Calculated properties

## Al2 O12 W3 in Pbcn, spin-paired calculation
r²SCAN results
formation energy: -2.59 eV atom⁻¹

## Br6 O4 Sm3 Ta1(10-10) surface in P6_3/m
r²SCAN+rVV10 results
remark: 4f levels left out
semi-local DFT ionization potential (IP): 7.86 eV
electron affinity (semilocal DFT): 4.73 eV

## C2 Gd1 K1 O6(11-20) surface in P3m1
r²SCAN results
remark: perhaps lowered by a distortion
surface energy σ: 0.67 J/m2

## Sc3SnO in P4/mbm
r²SCAN results
bulk elastic modulus: 103 GPa

## Cu1 F4 Na2(11-2) surface in P2_1/c
r²SCAN results
surface energy σ: 0.46 J/m2

## As4 Be2 Si1 Sn1 in I-4
r²SCAN+rVV10 results
formation energy: -0.26 eV atom⁻¹

## C5 Hf4 Ta1 in R-3m
r²SCAN results
bulk elastic modulus: 264 GPa

## wurtz-stannite Cu2CdSiS4
r²SCAN results
minimum site-exchange energy of two unlike atoms: 0.43 eV

## Cu9 Na1 Si3 in C2/m
r²SCAN results
density: 6.82 g/cc
energy relative to the most stable decomposition products: 46 meV/atom
atomization energy per atom: 3.90 eV atom⁻¹
total density of states (TDOS) at E_F: 0.24 per eV per atom

## Al6 Mn5 in Immm
r²SCAN results
bulk elastic modulus: 101 GPa

## zinc-blende ZnSe in F-43m
r²SCAN results
density: 5.27 g/cc
energy relative to the most stable decomposition products: -527 meV/atom
atomization energy per atom: 2.85 eV atom⁻¹
expt.: density 5.26 g/cm³ (cubic), cohesive energy 2.58 eV per atom (bulk 3D crystal)

## zircon-type ScVO4
r²SCAN results
average volume per atom: 11.7 Å3/atom
expt.: volume 11.72 Å³/atom (diffraction)

## K2CuP4O12 in Cc
r²SCAN results
formation energy: -2.23 eV atom⁻¹

## Cd1 Mg2 S4 Zn1(120) surface in Pmn2_1
r²SCAN+rVV10 results
surface energy σ: 0.65 J/m2

## BiIn4Se3 in I4/mmm, neutral In vacancy
r²SCAN+rVV10 results
change in total cell magnetization due to one vacancy: 0.00 μ_B

## As3 Ge1 In1 Zn1 in Cm
r²SCAN+rVV10 results
formation energy: -0.24 eV atom⁻¹